| Compound | Space group | Case | experiment | Method | Result |
|---|---|---|---|---|---|
| Ti12In2GaSn | P-6m2 | - | - | GGA-PBEsol | density 6.057 g/cm³; mean distance to the nearest neighbour 2.850 Å; lattice constant a 5.786 Å; lattice constant c 9.384 Å; mean distance from Ga to its 12 nearest neighbours 2.866 Å; mean distance from Sn to its 12 nearest neighbours 2.901 Å |
| WMo2Ni2 intermetallic | No. 12 | (100) facet, thickness t = 4.0 Å | - | GGA-PBE | work function 4.76 eV |
| SnSSe | Imma | - | SnSSe (alloy, P-3m1): band gap = 1.59 eV (nanostructure, diffuse reflectance) | PBE+D3(BJ) | calculated band gap 0.52 eV |
| YCN | C2/m | (010) surface, 7.4 Å film | - | HSE06 | calculated band gap 1.04 eV |